Calculated properties

Task: estimate the revPBE result for NiRu2 [No. 225] (on the lattice of Fe2Ni).
Answer: magnetization M 0.00 Bohr magnetons per atom

Q: What does rVV10 give for Co4Mn2GeSb [No. 166]?
A: The ΔE_f is -0.08 eV/atom.

Q: What does PBEsol give for Fe2PdPt [P3m1] (on the lattice of Fe2PdNi)?
A: The magnetization M is 1.49 Bohr magnetons per atom.

Q: What does r2SCAN give for Pb3V10Si3 [No. 189]?
A: The crystallographic density D_x is 8.123 g/cc, the mean NN distance is 2.459 Å, the unit-cell edge length a is 7.476 Å, the lattice parameter c is 5.132 Å and the avg. NN distance at the Pb site (11 neighbors) is 2.786 Å.

Q: What does HSE06@PBE give for ordered Mg0.5Zn0.5O [No. 187]?
A: The calculated E_g (direct) is 3.848 eV.
In the lab, Mg0.5Zn0.5O (alloy, P63mc) shows a band gap of 4.5 eV (film).

Task: estimate the optB86b-vdW result for AlB2N3 [No. 8] (at 2 GPa) (remark: doubtful).
Answer: hole effective mass m_h* harmonically averaged over directions 1.090 mₑ

Task: estimate the PBEsol result for AuNi [No. 187].
Answer: ΔE_f 0.21 eV/atom

Task: estimate the PBE result for ordered CdSe0.5Te0.5 [No. 166].
Answer: density of electronic states g(E) within roughly 0.2 eV on either side of the Fermi level 0.310 states/eV per atom and average Fermi velocity 4.483 10⁵ m/s

Q: What does PET-OMat-S (machine-learned potential) give for Al2CuCo2 [No. 166]?
A: The incompressibility is 131 GPa.

Q: What does r²SCAN+D4 give for GaInSSe [No. 187] (+0.75% biaxial strain in the (0001) plane)?
A: The total energy per atom referenced to zero strain is 0.959 meV/atom and the mean in-plane stress (negative in compression) is 0.790 GPa.

Q: What does rVV10 give for SnWS3Se [P3m1] (+2% biaxial strain in the (0001) plane)?
A: The calculated band gap is 0.00 eV.

Task: estimate the PW91 result for a sheet of Ti2Se3S (+3% biaxial strain in its plane).
Answer: calculated band gap 0.66 eV

Task: estimate the PBE result for Ta2LiKO6 [No. 146] (remark: doubtful).
Answer: hole effective mass m_h* harmonically averaged over directions 1.893 mₑ

Task: estimate the r2SCAN result for layered perovskite Sr2RuO4 [I4/mmm] (remark: doubtful: it includes the strain energy of another functional's geometry).
Answer: ΔE_f -2.34 eV/atom

Task: estimate the SevenNet-0+D3(BJ) (machine-learned potential) result for Sc2GeSiO7 [Cm] (remark: without LO-TO splitting).
Answer: highest Γ-point phonon frequency 1054 cm⁻¹

Q: What does LDA give for Al2SeS [P-6m2]?
A: The atomic volume is 22.4 Å³ per atom.

Task: estimate the rSCAN result for Fe3LaSi2 [No. 191] (+2.4% biaxial strain in the (0001) plane) (remark: doubtful).
Answer: total energy per atom referenced to zero strain 9.154 meV/atom

Q: What does PBEsol give for BiSbTe3 [No. 160] (at 4 GPa)?
A: The atomic volume is 29.4 Å³ per atom.

Q: What does PBE give for ZnMg2S3 [No. 71]?
A: The crystallographic density D_x is 3.333 g/cc, the mean NN distance is 2.576 Å, the unit-cell edge length a is 3.670 Å, the length of lattice vector b is 5.192 Å, the lattice parameter c is 10.99 Å and the avg. NN distance at the S site (6 neighbors) is 2.594 Å.

Q: What does PBEsol give for ZrS2 [I41/amd] (remark: doubtful: the gap is so narrow that the bands may be crossed or inverted)?
A: The calculated band gap is 0.10 eV.
In the lab, ZrS2 (P-3m1) shows a band gap of 1.7 eV.

Q: What does PBEsol give for ordered Ge0.75Sn0.25 [No. 186]?
A: The atomic volume is 25.7 Å³ per atom.

Q: What does revPBE give for alpha-germanium monotelluride (+1.5% biaxial strain in the (0001) plane, other dimensions held)?
A: The hole effective mass m_h* harmonically averaged over directions is 0.359 mₑ, the total energy per atom referenced to zero strain is 4.221 meV/atom and the mean in-plane stress (negative in compression) is 1.362 GPa.
When GeTe (R3m) is measured, the hole mass is 0.3 m_e (2e+20 carriers per cm³, density-of-states).

Q: What does LDA give for SrSeS [No. 9]?
A: The atomic volume is 25.4 Å³ per atom.

Q: What does PBEsol give for Ca2CoAg [P4/mmm] (-2% biaxial strain in the (001) plane)?
A: The lattice strain Δd/d_0 of the (001) planes is 2.234 %.

Task: estimate the MACE-MPA-0 (machine-learned potential) result for ordered In0.5Ga0.5N [No. 156] (-2.4% biaxial strain in the (0001) plane).
Answer: atomic volume 13.4 Å³ per atom

Task: estimate the rigid-ion Morse (force field) result for SnSi2O6 [No. 5].
Answer: atomic volume 14.8 Å³ per atom

Task: estimate the PBE result for InScY2N4 [No. 99].
Answer: hole effective mass m_h* harmonically averaged over directions 0.379 mₑ

Task: estimate the PBE+D3(BJ) result for wurtzite zinc(II) sulfide.
Answer: ΔE_f -0.87 eV/atom
When ZnS (zinc blende, F-43m) is measured, the formation enthalpy is -203 kJ/mol, or -1.05 eV/atom (298 K).

Q: What does PBEsol give for ReMo2TiS8 [No. 156]?
A: The largest atomic spin magnetic moment is 0.263 μ_B.

Task: estimate the PBE result for an ultrathin sheet of germanium(IV) sulfide (GeS2) (+1.6% biaxial strain in its plane).
Answer: mean NN distance 2.276 Å, vertical height h between the lowest and highest atoms 2.827 Å, shortest S nearest-neighbour distance 2.276 Å and d_max from S to its first coordination shell 2.276 Å

Q: What does PBEsol give for Na3SbO4 [P-43n] (+2% biaxial strain in the (111) plane, other dimensions held)?
A: The hole effective mass m_h* harmonically averaged over directions is 3.296 mₑ, the total energy per atom referenced to zero strain is 2.835 meV/atom and the mean in-plane stress (negative in compression) is 1.690 GPa.

Task: estimate the PBEsol result for shandite (Pb2Ni3S2) (-2% biaxial strain in the (0001) plane).
Answer: atomic volume 16.8 Å³ per atom
Measurements on unstrained Pb2Ni3S2 (R-3m) find a volume of 17.51 Å³/atom (diffraction).